Simulation summary

Calculations on Ti4NiAu3 [P4/mmm, no. 123] with MACE-MPA-0 (machine-learned potential) yield a B_0 of 131 GPa.
In experiments on SO2 (Aea2), the volume is 18.45 Å³/atom (143 K, diffraction). With rev-vdW-DF2, we obtain for SO2 [P42/mbc, no. 135] a cell volume per atom of 14.0 Å³/atom.
Calculations on C8O4S2 [Pnnm, no. 58] (at the lattice parameters of C8O4Se2) with DD-RSH-CAM yield a calculated minimum direct energy gap of 3.799 eV.
With TASK, we obtain for VW3Se8 [Pmm2, no. 25] (-1.5% biaxial strain parallel to (010), zero out-of-plane strain) a calculated bandgap energy of 0.00 eV.
Calculations on Ta2MoWCo8 [P-4m2, no. 115] with GGA-PBEsol yield a refractive index at 589 nm of 2.567 and a refractive index at 193 nm of 1.240.
Calculations on CaAl2P2 [R-3m, no. 166] with PET-OMAD-S (machine-learned potential) yield a formation energy per atom of -0.75 eV/atom.
Calculations on HfTiZr2Ta4Ge4 [P4mm, no. 99] (+2% axial strain in the [100] direction) with r²SCAN yield a cell volume per atom of 18.2 Å³/atom.
With GGA-PBEsol, we obtain for Sr4Al5Sn [Amm2] (remark: without LO-TO splitting) a maximum zone-center phonon frequency (no LO-TO splitting) of 353 cm⁻¹.
Calculations on Pt4Ag3 [R3] with PET-OMAD-S (machine-learned potential) yield a formation energy per atom of 0.05 eV/atom.
Calculations on TiTe [P-6m2] with HSE (remark: doubtful: it includes the strain energy of another functional's geometry) yield a formation energy per atom of -0.72 eV/atom.
With GGA-PBEsol, we obtain for In4BP5 [I-4m2, no. 119] a softest optical mode frequency at q = 0 (negative if unstable) of 42.56 cm⁻¹.
Calculations on Ti3Te [Pm-3n] (-1% uniaxial strain along [001]) with HSE yield a calculated bandgap energy of 0.00 eV.
With GGA-PBEsol, we obtain for Pb3SnTe4 [Cmmm] (remark: doubtful: the gap is so narrow that the bands may be inverted) an effective mass of electrons of 0.11 m_0.
With HSE06+D3(BJ), we obtain for C4Cl4S3 [P-1, no. 2] (at 1.5 gigapascals) a calculated bandgap energy of 2.85 eV.
Calculations on Cu2Ga4AsPSe4 [C222, no. 21] with PET-OMAD-S (machine-learned potential) yield a softest optical mode frequency at q = 0 (negative if unstable) of 60.00 cm⁻¹.
With LDA, we obtain for Al5GaPN2Sb3 [Cm, no. 8] a calculated bandgap energy of 0.00 eV.
Experiment gives NiP2 (C2/c) a formation enthalpy of -40 kcal/mol (298 K). With r²SCAN, we obtain for pyrite-type NiP2 a formation energy per atom of -0.42 eV/atom.
Calculations on Ti5Cd3 [Cmmm, no. 65] with PET-OMat-S (machine-learned potential) yield a softest optical mode frequency at q = 0 (negative if unstable) of 91.62 cm⁻¹.
With HSE, we obtain for Na4UO5 [I4/m, no. 87] a calculated minimum direct energy gap of 4.278 eV and a harmonic average of the effective mass of holes over crystal directions of 3.097 m_0.
With PET-OMat-S (machine-learned potential), we obtain for CuMo8 [I4/mmm] a formation energy per atom of 0.13 eV/atom.
Calculations on ZrNb2Pt [Ama2, no. 40] (at 1.5 gigapascals) with r²SCAN yield a d_max from Zr to its first coordination shell of 3.241 Å and a dilatation ΔV/V of -0.767 %.
Calculations on Cr3GaTiSe8 [R3m, no. 160] (parallel magnetic moments) with M06-SX yield a magnetic moment of 0.69 μ_B/atom.
With HSE, we obtain for MoMnIr6 [P-6m2, no. 187] (remark: not the ground state) a cell volume per atom of 14.1 Å³/atom.
With HSE, we obtain for InSnO3 [P-31m, no. 162] a calculated minimum direct energy gap of 2.465 eV and a harmonic average of the effective mass of holes over crystal directions of 0.755 m_0.